DFT results

crystal & symmetry & case & theory & remark & result & expt. \\
\hline
AgIr2Mg6 & P-3m1, no. 164 & - & HISS & - & calculated band gap 0.00 eV & - \\
3R-silver indium oxide & - & Nb dopant on an Ag site (Nb_Ag), on 1 of 7 sublattice sites & DFT-HSE06 & doubtful: the moment doesn't fit the electron count, so bands are partly filled on this k-mesh & calculated widest band gap in the vicinity of the Fermi level 0.908 eV; calculated gap between the highest occupied and lowest unoccupied levels 0.000 eV; M_tot per cell 2.252 Bohr magnetons; largest local magnetic moment (spin contribution) 1.485 Bohr magnetons & AgInO2 (R-3m): optical gap 2.1 eV (from a Tauc plot, at an unstated temperature, by diffuse reflectance, on a powder) \\